Calculated properties

LDA gives cubic CsK3AuCl3 (Pm-3m) (+3% biaxial strain in the (111) plane) a volume of 33.1 Å³ per atom.
HISS predicts that Ba2CaBi2 (P-3m1) has a volume of 43.2 Å³ per atom.
LDA predicts that tetragonal Ca2IrInN (P4/mmm) has a volume of 18.6 Å³ per atom.
r²SCAN predicts that CaScNi2Al4 (Amm2) has a volume of 16.9 Å³ per atom.
GGA-PBEsol predicts that orthorhombic Cs2SICl3Br2 (Fmm2) has a volume of 32.6 Å³ per atom.
HSEsol+SOC predicts that CaAg3Zn2 (Cmmm) has a volume of 18.9 Å³ per atom.
PET-OMat-S (machine-learned potential) gives tetragonal SrCu2O2 (I41/amd) a volume of 15.0 Å³ per atom.
SG4 gives orthorhombic In4BAs5 (Imm2) a volume of 24.6 Å³ per atom.
GGA-PBEsol gives monoclinic WMoAl2 (Pm) a volume of 15.0 Å³ per atom.
r²SCAN gives monoclinic LiO8 (C2) (-2.4% biaxial strain in the (001) plane) a volume of 9.7 Å³ per atom.
r²SCAN+SOC predicts that tetragonal Au4In2Sn3BiSb2 (I-42m) has a volume of 25.7 Å³ per atom.
r²SCAN predicts that rhombohedral PdNiO2 (R-3m) (-0.5% biaxial strain in the (0001) plane) has a volume of 10.5 Å³ per atom.
LDA predicts that rhombohedral ytterbium oxychloride (YbOCl) (R-3m) (at 4 GPa) has a volume of 16.1 Å³ per atom.
SevenNet-0 (machine-learned potential) gives cubic RhPt3 (Pm-3m) a volume of 15.4 Å³ per atom.
In experiments on unstrained HfO2 (P21/c), the volume is 11.53 Å³/atom (diffraction). PET-OMAD-S (machine-learned potential) predicts that tetragonal hafnium oxide (-2.4% biaxial strain in the (001) plane) has a volume of 10.5 Å³ per atom.
PET-OMAD-S (machine-learned potential) gives tetragonal GaAl2As2Sb (I-4m2) a volume of 24.8 Å³ per atom.
As measured, unstrained CrSi2 (P6422) has a volume of 12.02 Å³/atom (diffraction). HSE predicts that C40 CrSi2 (P6222) (-1% biaxial strain in the (0001) plane) has a volume of 11.3 Å³ per atom.
r²SCAN gives AuInAt4 (I-4) a volume of 44.9 Å³ per atom.
GGA-PBEsol predicts that tetragonal HfTiMoNi (P4mm) has a volume of 15.4 Å³ per atom.
r²SCAN gives tetragonal Er2ScInO (P4/mmm) a volume of 20.2 Å³ per atom.
r²SCAN predicts that CaAu2Sn2 (P21/m) has a volume of 24.5 Å³ per atom.
r²SCAN gives hexagonal BiSF (P63mc) a volume of 21.8 Å³ per atom.
PET-OMat-S (machine-learned potential) predicts that orthorhombic Rb2PdTeSe (Imm2) has a volume of 33.5 Å³ per atom.
Experimentally, unstrained PdSi (Pnma) has a volume of 14.65 Å³/atom (diffraction). PET-OMat-S (machine-learned potential) gives orthorhombic palladium monosilicide (-2.4% biaxial strain in the (100) plane) a volume of 14.7 Å³ per atom.